{"compound": "monoclinic PdTe2", "space_group": "C2/m", "method": "PBEsol", "average volume per atom [Å³/atom]": 23.9, "lab value": "PdTe2 (P-3m1): volume = 23.90 Å³/atom (113 K, diffraction)"}
{"compound": "trigonal NbWMo", "space_group": "P3m1", "method": "SevenNet-l3i5 (machine-learned potential)", "average volume per atom [Å³/atom]": 16.7}
{"compound": "Sr2ZrTiO6", "space_group": "I4/m", "method": "r2SCAN", "average volume per atom [Å³/atom]": 13.0}
{"compound": "monoclinic TaW2Mo2", "space_group": "C2/m", "method": "PET-OMat-S (machine-learned potential)", "average volume per atom [Å³/atom]": 16.4}
{"compound": "rhombohedral LaYAl2O6", "space_group": "R32", "method": "WC", "average volume per atom [Å³/atom]": 10.5}
{"compound": "Pt2Ni2Cd3Sn3", "space_group": "Pm", "method": "MACE-MPA-0 (machine-learned potential)", "average volume per atom [Å³/atom]": 19.5}
{"compound": "Mo4S3Se2Te3", "space_group": "Pm", "method": "rev-vdW-DF2", "average volume per atom [Å³/atom]": 22.0}
{"compound": "rhombohedral Ba2P", "space_group": "R-3m", "method": "SevenNet-0 (machine-learned potential)", "remark": "doubtful: it relaxed to a cell whose proportions differ from the given one's by over 8%", "average volume per atom [Å³/atom]": 51.5}
{"compound": "Nb2O5", "space_group": "Pmmn", "method": "PBEsol", "average volume per atom [Å³/atom]": 13.9, "lab value": "Nb2O5 (C2/c): volume = 11.91 Å³/atom (diffraction)"}
{"compound": "monoclinic Ta2Se3S2", "space_group": "C2/m", "method": "vdW-DF-cx", "average volume per atom [Å³/atom]": 21.8}
{"compound": "tetragonal Ca2CrWO8", "space_group": "I-4m2", "method": "SevenNet-0 (machine-learned potential)", "average volume per atom [Å³/atom]": 15.1}
{"compound": "PdTeSe", "space_group": "P3m1", "method": "rev-vdW-DF2", "average volume per atom [Å³/atom]": 23.0}